Simulation summary

ordered In₀.₂₅Ga₀.₂₅Al₀.₅Sb (P4̄2m) by DFT (PBEsol) → stiffness matrix element C13 38.13 GPa, stiffness matrix element C33 74.72 GPa, stiffness matrix element C44 34.62 GPa, Hill-averaged Poisson ratio 0.273, Vickers hardness HV from an empirical formula 4.092 GPa, polycrystalline longitudinal sound velocity 4.174 km s⁻¹
ordered TaAs₁.₂₅P₀.₇₅ (P1) by DFT (PBEsol) → ΔEf -0.6 eV per atom
B8 magnesium telluride, (112̄0) biaxial strain, ε = -3% by DFT (r2SCAN) → energy relative to the unstrained structure 14.68 meV atom⁻¹, average in-plane stress (tensile positive) -3.044 GPa
beta1-Cu₃Al, ε_[111] = +1.5%, uniaxial by PET-OMat-S (machine-learned potential) (remark: without LO-TO splitting) → highest Γ-point phonon frequency 287 1/cm
W2MoAl (Ama2) by PET-MAD-S 1.6 (machine-learned potential) → compression modulus 213 GPa
Ag₂HgSiS₂Se₂ (Fmm2) by hybrid DFT (HSE06) → minimum optical phonon frequency ω_min at the Γ point (imaginary modes negative) 19.78 1/cm
VBiO5 (C2/c), +0.75% biaxial strain in the (001) plane by DFT (r2SCAN) → unit-cell edge length a 7.302 angstrom, lattice parameter b 8.983 angstrom, lattice parameter c 7.479 angstrom, density 5.079 g/cm^3, mean distance to the closest neighbouring atom 1.804 angstrom, distance from bismuth to the closest atom in its first coordination shell 2.046 angstrom
AgNCO (R-3), at 4 GPa by DFT (PBEsol) → calculated VBM–CBM gap 2.9 eV
K₃Cu₃As₂ (R3̄m) by B3LYP → calculated VBM–CBM gap 2.6 eV
LiNbF6 (C2/m) by DFT (r2SCAN) → static dielectric constant 6
Sc₂PtAg (P4/mmm) by vdW-DF-cx → average Fermi velocity 5.002 10⁵ m/s
Ga4AlP3Sb2 (R3m) by DFT (PBEsol) → minimum optical phonon frequency ω_min at the Γ point (imaginary modes negative) 36.05 1/cm
TiNbGe (P4/nmm) by DFT (PBEsol) (remark: without LO-TO splitting) → highest Γ-point phonon frequency 378 1/cm
tungsten disulphide (P6₃/mmc), fixed WSe₂ cell by MVS → calculated VBM–CBM gap 0.6 eV; vs experiment: unstrained WS2 (P63/mmc): band gap = 1.3 eV (approximate)
LiGaSe2 (I-42d) by hybrid DFT (HSE06) → calculated lowest direct bandgap 3.184 eV; vs experiment: band gap = 3.4 eV (powder, optical band gap)
IrPd₅As (P4/mmm) by MS-B86bl → average DOS within approximately ±0.2 eV of the Fermi level 1.004 states/eV per atom, spin polarisation near the Fermi level -34.02 %, maximum site-projected spin moment 0.812 μB
Mg4TaNbN6 (Cm), +2.4% biaxial strain in the (100) plane, other dimensions held by r2SCANh → calculated VBM–CBM gap 3.9 eV
YTaN₂O (Pmc2₁) by MACE-MPA-0 (machine-learned potential) (remark: without LO-TO splitting) → highest Γ-point phonon frequency 829 1/cm
AgCu2SbO4 (I-42m) by DFT (r2SCAN) (remark: doubtful: it relaxed to a cell whose proportions differ from the given one's by over 8%; without LO-TO splitting) → highest Γ-point phonon frequency 608 1/cm
LaNi₂Ga (P6₃/mmc) by DFT (PBEsol) → compression modulus 93 GPa
SrCa2F6 (P-31m), +1.6% biaxial strain in the (0001) plane by PET-OMat-S (machine-learned potential) → energy relative to the unstrained structure 1.923 meV atom⁻¹, average in-plane stress (tensile positive) 1.101 GPa
W₃Ti (Pm3̄n) by DFT (PBEsol) → Hill-averaged Poisson ratio 0.332, polycrystalline longitudinal sound velocity 5.003 km s⁻¹, S-wave velocity of the polycrystalline material 2.509 km s⁻¹, elastic Debye temperature θD 333.6 K
SnMoO₄ (I4₁md) by optB86b-vdW (remark: not the ground state; doubtful: it includes the strain energy of another functional's geometry) → ΔEf -1.9 eV per atom
ordered Cs₁.₂₅K₀.₇₅S₀.₅Se₀.₅ (Cm), ε_[100] = -2.4%, uniaxial by DD-RSH-CAM → calculated VBM–CBM gap 4.0 eV